Calculated properties

Within DFT-LDA, Sr4Te3 [R-3m, rhombohedral] is found to have a cell volume per atom of 37.8 A^3/atom.
Within vdW-DF-C09, Pd2NiSn [P4/nmm] is found to have a cell volume per atom of 14.8 A^3/atom.
Na4Co7O16 [P21, monoclinic] was studied in PET-OMat-S (machine-learned potential), where its cell volume per atom equals 11.2 A^3/atom.
Within r²SCAN+D3(BJ), C14H4S12 [P-1, triclinic] (pressure: 2 GPa) is found to have a cell volume per atom of 13.6 A^3/atom. When C14H4S12 (P-1) at ambient pressure is measured, the volume is 15.67 Å³/atom (292 K, diffraction).
Within GGA-PBEsol, AuAg8 [I4/mmm, tetragonal] is found to have a cell volume per atom of 16.7 A^3/atom.
PtNi2Ga [I-4m2, tetragonal] (pressure: 2.5 GPa) was studied in r2SCAN meta-GGA, where its cell volume per atom equals 12.3 A^3/atom.
Within PET-OMat-S (machine-learned potential), KTcBr6 [R-3, rhombohedral] is found to have a cell volume per atom of 35.2 A^3/atom.
Within r2SCAN meta-GGA, ordered In0.375Ga0.625As [R3m, rhombohedral] (R3m atomic arrangement with 38% mixed pairs) is found to have a cell volume per atom of 24.9 A^3/atom.
CuGaSi2O6 [R3, rhombohedral] ((0001) biaxial strain, ε = -2%) was studied in SevenNet-l3i5 (machine-learned potential), where its cell volume per atom equals 8.8 A^3/atom.
Within PET-OMat-S (machine-learned potential), NiWSb2 [P63/mmc] is found to have a cell volume per atom of 19.0 A^3/atom.
Within r2SCAN meta-GGA, HfNb2P [Cmcm, orthorhombic] ((001) biaxial strain, ε = +1.5%) is found to have a cell volume per atom of 17.7 A^3/atom.
Within GGA-PBEsol, Mn2FeAl3 [P4/mmm, tetragonal] ((001) biaxial strain, ε = -1%) is found to have a cell volume per atom of 12.1 A^3/atom.
Within SevenNet-0 (machine-learned potential), InGaAlSb3 [Cm, monoclinic] is found to have a cell volume per atom of 27.8 A^3/atom.
Within r²SCAN-L, ZrPdAuIn [F-43m] (-2% biaxial strain in the (111) plane) is found to have a cell volume per atom of 18.5 A^3/atom.
Within GGA-PBEsol, tetragonal TaRu (pressure: 8 GPa) is found to have a cell volume per atom of 15.1 A^3/atom. Experimentally, TaRu (P4/mmm) at ambient pressure has a volume of 15.96 Å³/atom (diffraction).
Rb2PbF2I4 [I4/mmm, tetragonal] was studied in SevenNet-l3i5 (machine-learned potential), where its cell volume per atom equals 38.1 A^3/atom.
Within r2SCAN meta-GGA, CoCrSb [Pnma, orthorhombic] (remark: doubtful) is found to have a cell volume per atom of 16.4 A^3/atom.
Ag3AsS4 [Pmn21] (at 0.5 GPa) was studied in HSE06 hybrid DFT, where its cell volume per atom equals 22.8 A^3/atom. Measurements on Ag3AsS4 (Pmn21) at ambient pressure find a volume of 22.33 Å³/atom (diffraction).
Within r²SCAN+D3(BJ), C13H6S12 [P-1, triclinic] is found to have a cell volume per atom of 15.0 A^3/atom. Measurements on it find a volume of 15.35 Å³/atom (150 K, diffraction).
Within r²SCAN+D3(BJ)-ATM, Ca6SO2Br6 [P-31m, trigonal] is found to have a cell volume per atom of 24.9 A^3/atom.
Cu2MgSnS2Se2 [C2, monoclinic] was studied in r2SCAN meta-GGA, where its cell volume per atom equals 22.2 A^3/atom.
Within PET-OMat-S (machine-learned potential), TaRuNiSi3 [R3m, rhombohedral] is found to have a cell volume per atom of 15.3 A^3/atom.
Ti4AlPbC2 [P-6m2, hexagonal] was studied in DFT-LDA, where its cell volume per atom equals 13.9 A^3/atom.
Within MACE-MPA-0 (machine-learned potential), Cd6BeTe7 [R3m] is found to have a cell volume per atom of 34.7 A^3/atom.